We ran PBEsol on tetragonal Li2HCl (space group P4/mbm) (remark: doubtful: it includes the strain energy of another functional's geometry) and found that its formation energy per atom is -0.9 eV atom⁻¹.

When Ga6PN5 (space group P31m) is calculated with PBEsol, the C13 is 79.99 GPa, the C33 is 334.0 GPa, the C44 is 76.67 GPa, the Poisson's ratio (Hill) is 0.263, the empirically estimated Vickers hardness is 13.71 GPa and the aggregate compressional wave velocity VP is 7.029 km/s.

When orthorhombic BiSbO4 (bismuth antimonate) (space group Cmmm) (+0.8% [001] uniaxial strain) is calculated with CHGNet 0.3.0 (machine-learned potential), the volume per atom is 15 Å3/atom. Experiment gives unstrained BiSbO4 (C2/c) a volume of 12.86 Å³/atom (293 K, diffraction).

When a sheet of GeTe (germanium telluride) is calculated with WC, the mh* (harmonic average over directions) is 0.151 m0.

When Al4C2Sn (space group R3m) is calculated with r²SCAN+rVV10, the mean density of states in a window of roughly ±0.2 eV centred on EF is 0.207 states/eV per atom.

When tetragonal Pb2SnTiO6 (space group P4mm) is calculated with LDA+U, the average electron effective mass is 0.39 m0.

When wurtzite lithium chloride (+1.6% [0001] uniaxial strain) is calculated with PBE, the εs is 5. In experiments on unstrained LiCl (Fm-3m), the static permittivity is 11.95.

When tetragonal ZrAl (space group P4/mmm) is calculated with r2SCAN, the Debye temperature from elastic constants is 426.6 K.

We ran PET-MAD-S 1.6 (machine-learned potential) on InAl2N3 (space group Cmc21) and found that its volume per atom is 12 Å3/atom.

When InGaScAlSe6 (space group Cm) is calculated with PBE, the formation energy per atom is -0.8 eV atom⁻¹.

When trigonal TiSnS4 (space group P-3m1) is calculated with vdW-DF, the formation energy per atom is -1.1 eV atom⁻¹.

We ran PET-MAD-S 1.6 (machine-learned potential) on orthorhombic WMo3N4 (space group Pmm2) and found that its volume per atom is 10 Å3/atom.

When rhombohedral Sc2In2GaN5 (space group R3m) (+0.75% (0001) biaxial strain) is calculated with TPSS (remark: doubtful), the average electron effective mass is 0.50 m0.

When a sheet of ScFeCl6 is calculated with PBE, the net spin moment is 0.6 Bohr magnetons per atom.

When monoclinic PtPd2NiSi4 (space group Pm) is calculated with PBEsol, the volume per atom is 14 Å3/atom.

We ran PBEsol on tetragonal HfZrGe2O8 (space group I-4) and found that its average electron effective mass is 0.86 m0.

When orthorhombic In2AuGaP4 (space group Pmm2) (-1.2% (100) biaxial strain) is calculated with PBEsol, the computed band gap is 0.0 eV.

When tetragonal Ba2In2O5 (barium indate) (space group I4/mmm) is calculated with PBE, the relative total energy (Ima2 phase taken as zero) is 173.8 meV atom⁻¹.

When a sheet of NbSnS4 (+0.75% in-plane uniaxial strain perpendicular to the shortest lattice vector) is calculated with PBEsol, the WF is 5.7 eV.

We ran PBE on trigonal TaSi2CGe2 (space group P3m1) (-1.5% (0001) biaxial strain) and found that its mean density of states in a window of roughly ±0.4 eV centred on EF is 0.372 states/eV per atom, its energy difference ΔE with respect to the unstrained lattice is 4.650 meV atom⁻¹ and its mean in-plane stress (negative in compression) is -2.721 GPa.

We ran PBE on monoclinic HfWO4 (space group Pc) (+2% [001] uniaxial strain) and found that its volume per atom is 11 Å3/atom.

When hexagonal WN (tungsten mononitride) (space group P6_3/mmc) is calculated with optB86b-vdW, the volume per atom is 10 Å3/atom. When WN (P-6m2) is measured, the volume is 10.23 Å³/atom (diffraction).

We ran PBE+D3(BJ) on a sheet of GeSnTe4 and found that its wavenumber of the lowest-lying optical phonon at the Brillouin zone centre (negative if imaginary) is 39.93 1/cm.

When hexagonal TiTa8AlC6 (space group P-6m2) (-2% [11-20] uniaxial strain) is calculated with PBE, the cell parameter along the c axis is 24.80 Å, the crystallographic density Dx is 12.77 g/cc, the longest Ti–neighbour distance in the first coordination sphere is 3.128 Å and the mean lateral strain ε_lat is 0.530 %.